Compound & Space group & Case & Theory & Remark & Result & observed \\
\hline
NbGaO4 & C2/m, no. 12 & -0.75% uniaxial deformation along [100] & r2SCAN meta-GGA & - & average volume per atom 12.5 Å³ per atom & unstrained NbGaO4 (C2): volume = 12.59 Å³/atom (diffraction) \\
Sb9Se4S2 & P-1 & - & PET-OMAD-S (machine-learned potential) & - & GH 20.35 GPa; Hill Young's modulus EH 53.66 GPa; polycrystalline Poisson's ratio ν (Hill average) 0.319; vL (polycrystal) 3.504 km/s; transverse acoustic velocity vT in polycrystalline form 1.808 km/s; Debye temperature from elastic wave velocities 202.8 K & - \\
Co2B & I4/mcm, no. 140 & FM & RPA@PBEsol & doubtful: it includes the strain energy of another functional's geometry & formation enthalpy -0.13 eV atom⁻¹ & - \\
TiTaSi4 & P2/c, no. 13 & under biaxial strain of +1.5% in the (100) plane, other dimensions fixed & r2SCAN meta-GGA & - & near-Fermi-level density of states (DOS, window half-width ≈ 0.4 eV) 0.286 states/eV per atom; energy relative to the unstrained structure 8.019 meV/atom; average in-plane stress (tensile positive) 5.773 GPa & - \\
Mo2WO8 & P-3m1, no. 164 & - & LAK & doubtful: it includes the strain energy of another functional's geometry & formation enthalpy -2.19 eV atom⁻¹ & - \\
Fe5ZrTi4 & P4/mmm, no. 123 & - & HSE06 hybrid DFT & - & average volume per atom 13.2 Å³ per atom & - \\
PtNi7B4 & Cmm2 & - & OFR2 & - & calculated VBM–CBM gap 0.00 eV & - \\
In2Al3P5 & R3m & -1.5% biaxial strain in the (10-10) plane & GGA-PBEsol & - & hole eff. mass (directional harmonic avg.) 0.307 m₀; energy relative to the unstrained structure 4.776 meV/atom; average in-plane stress (tensile positive) -2.282 GPa & - \\
Cu3RuNb2 & P6_3/mmc, no. 194 & in the Nb2RuAl3 lattice & GGA-PBEsol & - & compression modulus 117 GPa & - \\
BaPbTi2O6 & Pmm2 & - & GGA-PBEsol & - & average volume per atom 12.6 Å³ per atom & - \\
Rh2MnS4 & Fd-3m, no. 227 & - & MS2 & - & calculated VBM–CBM gap 1.12 eV & - \\
Lu2SSe2 & Immm, no. 71 & - & TASK & - & calculated lowest direct band-gap energy E_dir 2.587 eV & - \\
In5PSb4 & R3m, no. 160 & - & DFT-LDA & - & average volume per atom 32.1 Å³ per atom & - \\
Zn2BeMgSe4 & I-42m, no. 121 & - & GGA-PBEsol & - & formation enthalpy -0.82 eV atom⁻¹ & - \\
PtCo4WNb2 & Pmmm, no. 47 & - & HSE06 hybrid DFT & doubtful: it includes the strain energy of another functional's geometry & formation enthalpy 0.18 eV atom⁻¹ & - \\
Ir2TeSeF2 & P3m1, no. 156 & ordering with P3m1 symmetry, 25% of pairs unlike & rev-vdW-DF2 & - & near-Fermi-level density of states (DOS, window half-width ≈ 0.4 eV) 0.710 states/eV per atom; relative energy vs. the P3m1 ordering with 50% heteroatomic pairs 386.0 meV/atom & - \\
cubic antiperovskite Sr3SiO & - & - & GGA-PBEsol & - & GH 41.18 GPa; Hill Young's modulus EH 97.96 GPa; stiffness matrix element C11 111.6 GPa; stiffness matrix element C12 23.04 GPa; stiffness matrix element C44 39.24 GPa; polycrystalline Poisson's ratio ν (Hill average) 0.189 & - \\
Sr2CoZnO2Se2 & P3m1 & - & GGA-PBEsol & - & average volume per atom 19.7 Å³ per atom & - \\
MoTa4SSe9 & R3m, no. 160 & +1.2% (0001) biaxial strain & r2SCAN+rVV10 & - & lattice parameter a 3.454 Å; c 95.89 Å; crystal density 7.859 g/cc; ⟨dNN⟩ 2.574 Å; shortest S nearest-neighbour distance 2.485 Å; first-shell S bond distance (max.) 2.485 Å & - \\
HgPb2S2Cl2 & C2/m, no. 12 & +1% (001) biaxial strain & GGA-PBEsol & doubtful: it relaxed to a cell whose proportions differ from the given one's by over 8% & me* 0.50 m₀ & - \\
Nb2ZrSi2C5 & P3m1, no. 156 & ordering with P3m1 symmetry, 30% of pairs unlike & GGA-PBEsol & - & average volume per atom 12.9 Å³ per atom & - \\
MgPtGa & P-6m2 & - & HSEsol & - & near-Fermi-level density of states (DOS, window half-width ≈ 0.2 eV) 0.219 states/eV per atom; Fermi-surface average of vF 10.70 10⁵ m/s & - \\
picotpaulite (TlFe2S3) & - & - & MACE-MPA-0 (machine-learned potential) & doubtful: it relaxed to a cell whose proportions differ from the given one's by over 8% & average volume per atom 21.5 Å³ per atom & volume = 22.03 Å³/atom (diffraction) \\
C8H18N2O4 & C2/m, no. 12 & - & r2SCAN+D3(BJ) & - & minimum optical phonon frequency ω_min at the Γ point (imaginary modes negative) -84.92 1/cm & - \\
Sc2GeO5 & C2/c & -2% uniaxial strain along [010] & AM05 & doubtful & hole eff. mass (directional harmonic avg.) 2.902 m₀ & - \\
C6H10Cl4N4Pt & P-1, no. 2 & - & HSE06+D3 & - & calculated VBM–CBM gap 3.87 eV & - \\
TlRb2As & Amm2, no. 38 & in the Cs2TlAs lattice & SevenNet-0 (machine-learned potential) & doubtful: it relaxed to a cell whose proportions differ from the given one's by over 8% & GH 4.53 GPa; Hill Young's modulus EH 9.68 GPa; polycrystalline Poisson's ratio ν (Hill average) 0.067; vL (polycrystal) 1.537 km/s; transverse acoustic velocity vT in polycrystalline form 1.047 km/s; Debye temperature from elastic wave velocities 95.39 K & - \\
WC & P6_3/mmc, no. 194 & - & GGA-PBEsol & - & near-Fermi-level density of states (DOS, window half-width ≈ 0.2 eV) 0.280 states/eV per atom; GH 260.8 GPa; Hill Young's modulus EH 642.9 GPa; ΔE relative to the WC-type structure 204.9 meV/atom; polycrystalline Poisson's ratio ν (Hill average) 0.233; vL (polycrystal) 6.915 km/s & WC (P-6m2): shear modulus = 262 GPa (298 K), longitudinal speed of sound = 6900 m/s, or 6.9 km/s; WC (hexagonal, P-6m2): Young's modulus = 700 GPa, Poisson's ratio = 0.22 \\
GaS & Fm-3m, no. 225 & - & GGA-PBEsol & - & calculated VBM–CBM gap 0.00 eV & GaS (phase not stated): band gap = 2.5 eV (indirect, bulk) \\
AgH4C2N3S2 & P2_1/c, no. 14 & - & DFT-LDA & - & hole eff. mass (directional harmonic avg.) 0.963 m₀ & - \\
CaIrO3-type MgSiO3 & - & -1.2% uniaxial deformation along [100] & GGA-PBEsol & - & calculated VBM–CBM gap 5.03 eV & unstrained MgSiO3 (enstatite, Pbca): band gap = 8.8 eV (300 K, normal-incidence specular reflectance) \\
Ba2Pd4Sn3Bi & P-4m2 & - & HISS & - & calculated VBM–CBM gap 0.00 eV & - \\